First-principles data

Task: estimate the PBE result for WTi [No. 65].
Answer: lowest optical phonon at the zone centre (negative if imaginary) 145.6 cm⁻¹

Task: estimate the PBE result for Mn2GaAl2Ge [P4mm].
Answer: lattice constant a 3.873 Å, lattice constant c 6.031 Å, density 5.621 g/cm³, mean distance to the nearest neighbour 2.565 Å, shortest distance from Ga to its first shell of neighbours 2.567 Å and longest distance from Ga to its first shell of neighbours 2.739 Å

Task: estimate the PBE result for CoRuSi4 [No. 166] (remark: doubtful: it includes the strain energy of another functional's geometry).
Answer: formation energy -0.3 eV/atom

Q: What does rSCAN give for cobalt monosilicide [No. 216] (remark: doubtful: it includes the strain energy of another functional's geometry)?
A: The energy relative to the P213 structure is 989.4 meV/atom.

Q: What does vdW-DF-C09 give for Mo2WNbS8 [No. 25] (-2% uniaxial deformation along [010])?
A: The density of states within about 0.4 eV of the Fermi level is 0.240 states/eV per atom.

Task: estimate the PBE result for NbZrHfN3 [No. 156].
Answer: bulk modulus 270 GPa

Task: estimate the r2SCAN result for Fe7Co4Pd3 [P4/mmm].
Answer: net magnetic moment 2.1 μB/atom

Task: estimate the PET-OMat-S (machine-learned potential) result for CoTi [No. 221] (ε_biax = +1.5% in the (001) plane).
Answer: energy relative to the unstrained cell 4.600 meV/atom and mean in-plane stress, positive in tension 3.645 GPa

Task: estimate the LDA result for α-titanium [No. 194] (+1.5% [1-100] uniaxial strain, lateral dimensions fixed) (remark: doubtful).
Answer: mean Fermi velocity 2.533 10⁵ m/s

Task: estimate the SevenNet-l3i5 (machine-learned potential) result for Ag4TeO5 [No. 2].
Answer: bulk modulus 52 GPa

Q: What does PBE give for CoCrTe2 [No. 164]?
A: The net magnetic moment is 1.2 μB/atom.

Q: What does PBEsol give for a freestanding sheet of ordered SnSe0.5Te1.5?
A: The calculated band gap is 0.6 eV.

When PbSnO3 (Fd-3m) at ambient pressure is measured, the band gap is 2.8 eV (powder, UV-vis diffuse reflectance).
Task: estimate the HSE06@PBE result for cubic perovskite PbSnO3 [Pm-3m] (at 9 GPa).
Answer: calculated band gap 3.6 eV

Task: estimate the PBEsol result for Ag2Mg [No. 12].
Answer: density of states within about 0.2 eV of the Fermi level 0.269 states/eV per atom

Task: estimate the SevenNet-l3i5 (machine-learned potential) result for MgBa3P2O [No. 123].
Answer: volume 33 Å³/atom

Q: What does PBEsol give for Ge3Si11 [No. 160]?
A: The elastic Debye temperature is 535.2 K.

Q: What does MACE-MPA-0 (machine-learned potential) give for TiTaCo2Si2 [Pmn21] (+0.5% uniaxial strain along [001])?
A: The volume is 13 Å³/atom.

Q: What does PBE give for caesium antimony iodide [No. 164]?
A: The mean electronic relative permittivity is 5.140 and the long-wavelength refractive index (mean over directions) is 2.267.

Task: estimate the PBEsol result for V2RuBiO6 [No. 146] (remark: not the ground state).
Answer: density 7.724 g/cm³, mean distance to the nearest neighbour 1.984 Å, lattice constant a 5.366 Å, lattice constant c 13.14 Å and mean distance from the V site to its first shell of neighbours 1.964 Å

Task: estimate the PBEsol result for ScAl2N3 [No. 156] (remark: without LO-TO splitting).
Answer: highest zone-center phonon frequency 802 cm-1

In experiments on BiAgSCl2 (Cmcm), the volume is 24.02 Å³/atom (diffraction).
Task: estimate the rev-vdW-DF2 result for BiAgSCl2 [No. 63].
Answer: volume 24 Å³/atom

Q: What does r²SCAN+D3(BJ)-ATM give for SnTi2Ba3O9 [No. 65] (-2.4% uniaxial deformation along [100]) (remark: doubtful)?
A: The mean electron effective mass is 1.47 m_e.

Task: estimate the PBE0@PBE result for BC2P [No. 17] (-2.4% uniaxial deformation along [100]).
Answer: calculated smallest direct gap 2.479 eV

Q: What does revPBE give for α-quartz GeO2 [P3221] (+1% biaxial strain in the (0001) plane) (remark: doubtful)?
A: The hole mass (harmonic mean over directions) is 4.308 m_e.

Q: What does MACE-MPA-0+D3(BJ) (machine-learned potential) give for SiTeO4 [No. 65]?
A: The shear modulus (Hill average) is 75.85 GPa, the Young's modulus (Hill average) is 204.7 GPa, the Poisson's ratio (Hill average) is 0.349, the longitudinal speed of sound in a polycrystal is 7.689 km/s, the transverse speed of sound in a polycrystal is 3.702 km/s and the elastic Debye temperature is 557.4 K.

Q: What does LDA give for Ni2GeTi [No. 59]?
A: The calculated band gap is 0.0 eV.

Q: What does PET-OMat-S (machine-learned potential) give for Sn2Ti4CN [No. 164]?
A: The lowest optical phonon at the zone centre (negative if imaginary) is 73.31 cm⁻¹.

Q: What does PBEsol give for NdLaAg2O4 [No. 119]?
A: The net magnetic moment is 0.4 μB/atom.

Q: What does PBE give for Cs2LaTa2O8 [P4/mmm] (-1.6% uniaxial strain along [100])?
A: The volume is 18 Å³/atom.

Q: What does PET-OMat-S (machine-learned potential) give for ZnSe [P4/nmm] (remark: doubtful: it includes the strain energy of another functional's geometry)?
A: The energy relative to the zinc blende structure is 172.4 meV/atom.

Q: What does PBE+D3(BJ) give for Hf3S4Se2 [No. 164] (ε_biax = -1% in the (0001) plane)?
A: The strain normal to the (0001) plane is 0.443 %.

Task: estimate the PBE result for NbTiO4 [No. 65].
Answer: density 4.993 g/cm³, mean distance to the nearest neighbour 2.006 Å, lattice constant a 6.682 Å, lattice constant b 6.819 Å, lattice constant c 2.989 Å and mean distance from the Ti site to its 6 nearest neighbours 1.999 Å